With DFT-PBEsol, we obtain for V4KO10 (space group Cmcm, #63) (remark: without LO-TO splitting) a top optical phonon of 1058 cm-1.

With revPBE+D3, we obtain for 3R-copper(I) gallium oxide (remark: without LO-TO splitting) a top optical phonon of 699 cm-1. In the lab, it shows a highest zone-centre phonon of 729 cm⁻¹ (rhombohedral delafossite, Raman spectroscopy).

Calculations on naquite (iron monosilicide) with r2SCAN, harmonic (remark: without LO-TO splitting) yield a top optical phonon of 461 cm-1. When it is measured, the highest zone-centre phonon is 454 cm⁻¹ (cubic B20, single crystal, 4 K, far-infrared reflectivity).

With vdW-DF-cx, we obtain for Ruddlesden-Popper distrontium titanate (remark: without LO-TO splitting) a top optical phonon of 556 cm-1. Experimentally, Sr2TiO4 (I4/mmm) has a highest zone-centre phonon of 578 cm⁻¹ (powder, Raman).

With vdW-DF2, we obtain for Sn4As3 (space group R-3m, #166) (remark: without LO-TO splitting) a top optical phonon of 154 cm-1. Measurements on Sn4As3 (R3m) find a highest zone-centre phonon of 178 cm⁻¹ (single crystal, polarized Raman).

With DFT (LDA), we obtain for wulfenite (PbMoO4) (space group I41/a) (remark: without LO-TO splitting) a top optical phonon of 876 cm-1. As measured, it has a highest zone-centre phonon of 866 cm⁻¹ (powder, Raman).

Calculations on cubic zirconium(IV) oxide with r2SCAN+D3 (remark: without LO-TO splitting) yield a top optical phonon of 580 cm-1. In the lab, ZrO2 (monoclinic, P21/c) shows a highest zone-centre phonon of 753 cm⁻¹ (powder, Raman spectroscopy).

With vdW-DF3-opt2, we obtain for wurtzite AlN (space group P63mc) (remark: without LO-TO splitting) a top optical phonon of 717 cm-1. Measurements on AlN (F-43m) find a highest zone-centre phonon of 646 cm⁻¹ (film, infrared spectroscopic ellipsometry).

Calculations on cubic cadmium(II) telluride with LAK (remark: without LO-TO splitting) yield a top optical phonon of 130 cm-1. As measured, it has a highest zone-centre phonon of 141 cm⁻¹ (Raman scattering).

With HSE06+D3, we obtain for spinel ZnFe2O4 (space group Fd-3m) (remark: without LO-TO splitting) a top optical phonon of 694 cm-1. Measurements on it find a highest zone-centre phonon of 647 cm⁻¹ (spinel, 300 K, Raman spectroscopy).

Calculations on cubic potassium trifluorocobaltate(II) with MS2 (remark: without LO-TO splitting) yield a top optical phonon of 430 cm-1. Experiment gives it a highest zone-centre phonon of 423 cm⁻¹ (at room temperature, by infrared reflectivity, on a single crystal).

With HSE06+D3, we obtain for cubic BAs (space group F-43m) (remark: without LO-TO splitting) a top optical phonon of 739 cm-1. Experiment gives it a highest zone-centre phonon of 698 cm⁻¹ (zinc blende, single crystal, 294 K, Raman spectroscopy).

Calculations on zinc-blende ZnS (space group F-43m) with PBE+D3 (remark: without LO-TO splitting) yield a top optical phonon of 278 cm-1. Experimentally, ZnS (F-43m) has a highest zone-centre phonon of 277 cm⁻¹ (Raman scattering at room temperature).

Calculations on Nb2CAs MAX phase with r2SCAN+D3 (remark: without LO-TO splitting) yield a top optical phonon of 611 cm-1.

With r2SCAN+rVV10, harmonic, we obtain for zinc-blende indium monophosphide (remark: without LO-TO splitting) a top optical phonon of 300 cm-1. In experiments on it, the highest zone-centre phonon is 305 cm⁻¹ (zinc blende, single crystal, 300 K, Raman scattering).

Calculations on hcp elemental magnesium (space group P63/mmc, #194) with DFT-HSE06 (remark: without LO-TO splitting) yield a top optical phonon of 260 cm-1. In experiments on Mg (P63/mmc), the highest zone-centre phonon is 7.23 THz (hcp, 290 K, Γ3+ mode, from force-constant fit to measured phonon data).

Calculations on stibnite Sb2S3 (space group Pnma) with vdW-DF-cx (remark: without LO-TO splitting) yield a top optical phonon of 322 cm-1.

With rVV10, we obtain for Rb2ZrF6 (rubidium hexafluorozirconate) (space group P-3m1, #164) (remark: without LO-TO splitting) a top optical phonon of 557 cm-1.

With HSEsol, we obtain for rock-salt rubidium bromide (space group Fm-3m, #225) (remark: without LO-TO splitting) a top optical phonon of 87 cm-1. Experimentally, RbBr (Fm-3m) has a highest zone-centre phonon of 88 cm⁻¹ (film, far-infrared transmission).

Calculations on alpha-elemental tin with PET-OMat, harmonic, on a structure that the potential relaxed and DFT didn't (remark: without LO-TO splitting) yield a top optical phonon of 178 cm-1. Experimentally, Sn (diamond cubic (alpha-Sn), Fd-3m) has a highest zone-centre phonon of 198 cm⁻¹ (film, 300 K, Raman spectroscopy).

Calculations on rock-salt LaS (space group Fm-3m) with vdW-DF-cx (remark: without LO-TO splitting) yield a top optical phonon of 270 cm-1.

With DFT-HSE06, we obtain for portlandite (calcium dihydroxide) (remark: without LO-TO splitting) a top optical phonon of 3875 cm-1. In experiments on it, the highest zone-centre phonon is 3645 cm⁻¹ (brucite type, powder, infrared spectroscopy).

With PET-OMat, harmonic, on a structure that the potential relaxed and DFT didn't, we obtain for MgO (space group Fm-3m) (remark: without LO-TO splitting) a top optical phonon of 370 cm-1. Measurements on it find a highest zone-centre phonon of 401 cm⁻¹ (rocksalt, powder, IR absorption).

Calculations on RbClO3 (space group R3m) with BEEF-vdW (remark: without LO-TO splitting) yield a top optical phonon of 886 cm-1.